Computed values

| Crystal | Space group | System | Method | Remark | Result | measured |
|---|---|---|---|---|---|---|
| Zr<sub>2</sub>SnCaO<sub>6</sub> | #123 | - | HSE06@PBE | - | calculated band gap 3.93 eV | - |
| CuO<sub>2</sub> | #227 | pressurized to 2 GPa | PBE+U | - | magnetic moment per atom 0.34 Bohr magnetons per atom | - |
| fcc Ir | Fm-3m | at 1.5 GPa | RPBE | - | average volume per atom 14.6 Å3/atom | Ir (Fm-3m) at ambient pressure: volume = 14.15 Å³/atom (diffraction) |
| antifluorite Na2S | Fm-3m | - | r2SCAN | - | total-energy difference E − E_P63/mmc -95.83 meV per atom | - |
| Sn<sub>2</sub>STe | #123 | pressurized to 1 GPa | PBEsol | - | min. optical phonon freq. at Γ (imag. as negative) -94.80 cm^-1 | - |
| 1T-PtSe2 | P-3m1 | +3% biaxial strain in the (0001) plane, other dimensions held | LDA | - | mean density of states in a window of roughly ±0.2 eV centred on E<sub>F</sub> 0.259 states/eV per atom; E<sub>strain</sub> 27.83 meV per atom; mean in-plane normal stress in the tension-positive convention 7.224 GPa | - |
| ZrHfO<sub>4</sub> | #88 | - | GLLB-SC | - | calculated direct band gap 7.452 eV | - |
| HgZn2Te3 | P63mc | - | Stillinger-Weber (force field) | without LO-TO splitting | ω<sub>max</sub>(Γ) 271 cm^-1 | - |
| Zr2SSe3 | - | sheet | PBE | - | ionization potential 6.42 eV | - |
| Fe2CoPt | Pmm2 | +0.8% biaxial strain in the (001) plane | PBE | - | first-shell Co bond distance (max.) 2.949 Å | - |
| In8P7Sb | Cm | - | PET-OMat-S (machine-learned potential) | - | average volume per atom 27.6 Å3/atom | - |
| Fe<sub>3</sub>Ru<sub>3</sub>S<sub>8</sub> | #166 | - | revPBE | - | magnetic moment per atom 0.40 Bohr magnetons per atom | - |
| In4Sb3P | P-43m | -1.5% uniaxial strain along [110] | LDA | - | theoretical density 5.736 g/cm^3; mean nearest-neighbour (NN) spacing 2.648 Å; distance from antimony to the closest atom in its first coordination shell 2.763 Å; first-shell Sb bond distance (max.) 2.775 Å; mean transverse normal strain 0.443 % | - |
| Bi<sub>2</sub>Na | #227 | - | MS2 | doubtful | mean density of states in a window of roughly ±0.2 eV centred on E<sub>F</sub> 0.388 states/eV per atom | - |
| Pt<sub>2</sub>Co<sub>3</sub>Mo<sub>5</sub> | #123 | - | MACE-MPA-0 (machine-learned potential) | - | average volume per atom 14.0 Å3/atom | - |
| Co<sub>16</sub>Mn<sub>6</sub>Ge<sub>7</sub> | #225 | - | PBE | - | average volume per atom 12.6 Å3/atom | - |
| Sn<sub>6</sub>In<sub>3</sub>CuAu<sub>2</sub> | #156 | (0001) biaxial strain, ε = -0.8% | PET-OMat-S (machine-learned potential) | - | average volume per atom 25.9 Å3/atom | - |
| Pd<sub>2</sub>Co<sub>3</sub>Fe<sub>5</sub> | #123 | - | PET-OMat-S (machine-learned potential) | - | second-order elastic constant C<sub>44</sub> 103.3 GPa; ν (Hill average) 0.316; isotropic aggregate V<sub>P</sub> 5.418 km/s; v<sub>t</sub> (polycrystal) 2.812 km/s; Debye temperature derived from elastic moduli 404.3 K | - |
| WZ AlAs | - | ε<sub>biax</sub> = +3% in the (0001) plane, all other strains zero | PBE | without LO-TO splitting | ω<sub>max</sub>(Γ) 331 cm^-1 | unstrained AlAs (zinc blende, F-43m): highest zone-centre phonon = 363 cm⁻¹ (Raman) |
| Ni | #194 | - | EAM (force field) | - | min. optical phonon freq. at Γ (imag. as negative) 95.93 cm^-1 | - |
| Si | #12 | - | modified Tersoff (force field) | - | Hill shear modulus 33.48 GPa; Young's modulus E in the Hill approximation 89.30 GPa; ν (Hill average) 0.334; empirical Vickers hardness estimate 5.055 GPa; isotropic aggregate V<sub>P</sub> 7.761 km/s; v<sub>t</sub> (polycrystal) 3.877 km/s | Si (Fd-3m): shear modulus = 65.97 GPa (298 K), Young's modulus = 162 GPa, Poisson's ratio = 0.23 (substrate), microindentation hardness = 1150 kgf/mm², longitudinal speed of sound = 9 km/s (anisotropic); Si (cubic, Fd-3m): transverse speed of sound = 5.3 km/s |
| Ga<sub>2</sub>YLaO<sub>6</sub> | #123 | cell parameters taken from LaYAl<sub>2</sub>O<sub>6</sub> | r2SCAN | - | calculated direct band gap 3.551 eV | - |
| Mg2SSe | F-43m | - | PBE | - | average volume per atom 24.9 Å3/atom | - |
| Ga<sub>2</sub>TeSe | #164 | (0001) biaxial strain, ε = +1.2% | PBEsol+D3(BJ) | - | calculated band gap 0.00 eV | GaTe0.5Se0.5 (alloy, monoclinic, C2/m): band gap = 1.8 eV (nanostructure, photoluminescence) |